First-principles data

Within HSE06 hybrid DFT, GaCrSiO5 (space group Pnnm, #58) is found to have a calculated Eg^dir of 4.98 eV.
Experimentally, CaMoO4 (I41/a) has a band gap of 3.87 eV (powder, optical band gap). scheelite-type CaMoO4 (space group I41/a) was studied in HSE06 hybrid DFT, where its calculated Eg^dir equals 4.88 eV.